Simulation summary

Compound  Symmetry  Case  Method  Remark  Result  experiment
Nb$_5$Ir$_7$  Pmm2  -  r2SCAN  -  length of lattice vector a 2.826 Å; unit-cell parameter b 13.71 Å; c 4.833 Å; volumetric mass density 16.05 g cm⁻³; average nearest-neighbor distance 2.747 Å; shortest bond length from Ir to its first coordination sphere 2.716 Å  -
ScSb$_3$Se$_6$  R-3m  +1% biaxial strain parallel to (0001)  EV93  -  calculated direct band gap 0.219 eV  -
RuSe$_4$  C2/m  -  vdW-DF2  -  V/N 24.6 A^3/atom  -
chalcopyrite copper indium disulfide  -  -  PBEsol  -  single-crystal elastic constant C44 38.79 GPa; Poisson's ratio (Voigt–Reuss–Hill average) 0.343; v$_L$ (polycrystal) 4.795 km s⁻¹; aggregate shear-wave velocity V$_S$ 2.344 km s⁻¹; Θ$_D$ (elastic) 285.1 K  Debye temperature 273 K (chalcopyrite, low-temperature limit, T to 0 K)
Fe2PtNi9  Cmmm  -1.5% uniaxial strain along [001]  MACE-MPA-0 (machine-learned potential)  -  strain-induced change in total energy 1.186 meV/atom; stress along the uniaxial loading direction (positive for tension) -2.168 GPa  -
KNa2YCl6  R3  +3% biaxial strain in the (0001) plane, other dimensions held  PBEsol  -  strain-induced change in total energy 4.469 meV/atom; mean in-plane stress σ$_∥$ (positive = tensile) 1.212 GPa  -
PbCdS2  P3m1  at 1 GPa  PBEsol  doubtful  reciprocal of the direction-averaged inverse hole effective mass 0.713 m₀  -
Fe2Co5Ni5  C2/m  -1% biaxial strain in the (010) plane  PBEsol  -  longest Ni bond length in the first coordination shell 2.482 Å; strain along the (010) plane normal 1.160 %  -
PaRu2In  Fm-3m  -0.8% biaxial strain in the (001) plane  PET-MAD-S 1.6 (machine-learned potential)  -  strain-induced change in total energy 0.822 meV/atom; mean in-plane stress σ$_∥$ (positive = tensile) -0.927 GPa  -
orthorhombic-I HfO2  Pbca  -  PET-OMAD-S (machine-learned potential)  -  V/N 10.8 A^3/atom  volume 11.04 Å³/atom (diffraction)
NaMgScI$_6$  P312  -  PBEsol  -  volumetric mass density 4.363 g cm⁻³; average nearest-neighbor distance 2.907 Å; length of lattice vector a 7.328 Å; c 6.987 Å; average nearest-neighbor distance at the 6-coordinate Sc site 2.866 Å  -
Nb$_5$W$_4$Cr  P4/mmm  -  PBEsol  -  lowest zone-center optical phonon frequency (negative if imaginary) 41.68 cm-1  -
TaNb$_3$B$_4$  Pm-3m  -1.6% uniaxial strain parallel to [110]  r2SCAN  -  V/N 12.1 A^3/atom  -
W$_2$Co$_8$NiGa  P3m1  -  MACE-MPA-0 (machine-learned potential)  -  K$_0$ 212 GPa  -
Ti$_6$MoAl$_5$  Cmmm  -  EAM (force field)  without LO-TO splitting  ω$_{max}$(Γ) 284 cm-1  -
GaSCl  Amm2  +0.75% biaxial strain parallel to (001)  SCAN+rVV10  -  V/N 25.6 A^3/atom  -